HSE06 predicts that Ti₃Pd₃GeSi₂ (space group P6̄2m, hexagonal) has a D(E) averaged from about 0.2 eV below to about 0.2 eV above E_F of 0.377 states/eV per atom.

HSE06+BSE gives anhydrite (CaSO₄) (space group Cmcm, orthorhombic) (uniaxial strain ∥ [100]: +1.6%) an electron–hole binding energy of the lowest direct excitonic state of 1.544 eV, a spectral position of the lowest-energy bright exciton of 7.257 eV and a real part of the complex refractive index at 589 nm with excitonic effects of 1.705. Experimentally, unstrained CaSO4 (anhydrite, Cmcm) has a refractive index of 1.58 (at 589 nm, natural mineral).

LDA gives B2 PdCu ((111) in-plane biaxial strain of -1.5%, no out-of-plane cell relaxation) (remark: without LO-TO splitting) a highest-frequency Γ mode without LO–TO splitting of 251 cm-1.

PBEsol gives Ba₂YAg₅S₆ (space group C2/m, monoclinic) ((010) in-plane biaxial strain of +1%, no out-of-plane cell relaxation) (remark: without LO-TO splitting) a highest-frequency Γ mode without LO–TO splitting of 321 cm-1.

r2SCAN+D3(BJ) gives Sr₄ZnCdP₂As₂ (space group Pm, monoclinic) (remark: doubtful) an electron band mass of 0.16 m₀.

optB88-vdW predicts that La₂PdIrIn₄ (space group Amm2, orthorhombic) has a D(E) averaged from about 0.4 eV below to about 0.4 eV above E_F of 0.616 states/eV per atom.

PBEsol predicts that NaMgAuF6 (space group P312) (remark: doubtful: a missing or small moment may come from starting with too little spin, or none) has a D(E) averaged from about 0.2 eV below to about 0.2 eV above E_F of 1.135 states/eV per atom.

SCAN gives InAsO₂ (space group R3̄m, rhombohedral) (remark: doubtful: it includes the strain energy of another functional's geometry) an enthalpy of formation of -1.21 eV atom⁻¹.

HSE06 predicts that ordered In₀.₆Al₀.₄N (space group R3m, rhombohedral) has a computed smallest direct gap of 1.338 eV. As measured, In0.6Al0.4N (alloy, P63mc) has an optical gap of 2.3 eV (film, 298 K, apparent gap, high residual carrier concentration, optical transmittance).

r2SCAN predicts that HfAlC2 (space group P4/mmm) (remark: without LO-TO splitting) has a highest-frequency Γ mode without LO–TO splitting of 665 cm-1.

rVV10 gives Sn₂Se (space group Cmcm, orthorhombic) (at a pressure of 2 GPa) a D(E) averaged from about 0.2 eV below to about 0.2 eV above E_F of 0.121 states/eV per atom.

r2SCAN predicts that WSi (space group P4/nmm) (+1% uniaxial strain along [100]) has a min. optical phonon freq. at Γ (imag. as negative) of 171.9 cm-1.

r2SCAN gives ordered Cd₀.₅Zn₀.₅Se (space group I4̄2d, tetragonal) an enthalpy of formation of -0.80 eV atom⁻¹.

PBEsol predicts that CoPdNi₄ (space group F4̄3m, cubic) has a D(E) averaged from about 0.2 eV below to about 0.2 eV above E_F of 1.564 states/eV per atom, a spin polarization around the Fermi energy of -71.06 %, a modulus of rigidity (Hill average) of 92.44 GPa, a Young's modulus (Voigt–Reuss–Hill average) of 242.0 GPa, a stiffness matrix element C11 of 311.9 GPa and a stiffness matrix element C12 of 160.9 GPa.

r2SCAN predicts that ordered CaS₀.₂₅Se₀.₇₅ (space group Cmmm, orthorhombic) ((001) in-plane biaxial strain of -3.6%, no out-of-plane cell relaxation) has a static dielectric constant ε_0 of 10.0.

HSE06 predicts that AlB₂PAs₂ (space group Imm2, orthorhombic) (at a pressure of 10 GPa) has a computed bandgap energy of 1.13 eV.

r2SCAN predicts that HfZr₂Ir₆Pt₃ (space group C2/m, monoclinic) has a D(E) averaged from about 0.4 eV below to about 0.4 eV above E_F of 0.478 states/eV per atom, a Γ-point frequency of the computational cell's topmost phonon branch of 218.2 cm-1 and a mixing enthalpy with respect to P4/mmm ZrIr₂Pt and P4/mmm HfIr₂Pt of 0.475 meV atom⁻¹.

PET-OMAD-S (machine-learned potential) predicts that Cu₂HgGeSe₂Te₂ (space group Fmm2, orthorhombic) (remark: without LO-TO splitting) has a highest-frequency Γ mode without LO–TO splitting of 234 cm-1.

PET-OMat-S (machine-learned potential) gives Y₄Ti₄Pb₃Ge (space group I4mm, tetragonal) a stiffness matrix element C44 of 37.47 GPa, a VRH Poisson's ratio of 0.282, an isotropic aggregate V_P of 4.079 km/s, a polycrystalline transverse sound velocity of 2.249 km/s and a Debye characteristic temperature from elastic data of 258.5 K.

TASK gives HfSH₂ (space group I4mm, tetragonal) a computed bandgap energy of 1.45 eV.

PET-MAD-S 1.6 (machine-learned potential) predicts that Sc₅Y₃N₈ (space group R3̄m, rhombohedral) has a min. optical phonon freq. at Γ (imag. as negative) of 74.73 cm-1, a direction-averaged lattice contribution to the thermal conductivity at 300 K of 11.39 W m-1 K-1, a κ_lat ⊥ c at 300 K of 12.10 W m-1 K-1, a κ_L,c(300 K) of 9.983 W m-1 K-1 and an average κ_L at 300 K (isotopically pure) of 11.39 W m-1 K-1.

PBEsol gives scheelite-type SrMoO₄ (space group I4₁/a, tetragonal) a direction-averaged lattice contribution to the thermal conductivity at 300 K of 3.046 W m-1 K-1, a κ_lat ⊥ c at 300 K of 3.167 W m-1 K-1, a κ_L,c(300 K) of 2.804 W m-1 K-1 and an average κ_L at 300 K (isotopically pure) of 3.082 W m-1 K-1. Experiment gives SrMoO4 (I41/a) a thermal conductivity of 4.2 W/(m K) (in the basal plane, 300 K) and a thermal conductivity of 0.041 W/(cm K) (scheelite, single crystal, along c).

r2SCAN gives shirokshinite (KNaMg₂Si₄O₁₀F₂) (uniaxial strain ∥ [100]: -4.5%) a unit cell dimension a of 5.054 Å, a lattice parameter b of 9.217 Å, a c lattice constant of 10.25 Å, a mass per unit volume of 2.966 g/cc, a mean nearest-neighbour distance of 1.780 Å and a smallest first-neighbour distance of silicon of 1.584 Å.

PBEsol+D3 predicts that SiBr₃ (space group R3̄, rhombohedral) (at a pressure of 4 GPa) has a volume per atom of 26.0 Å^3/atom. As measured, SiBr3 (C2/m) at ambient pressure has a volume of 33.76 Å³/atom (173 K, diffraction).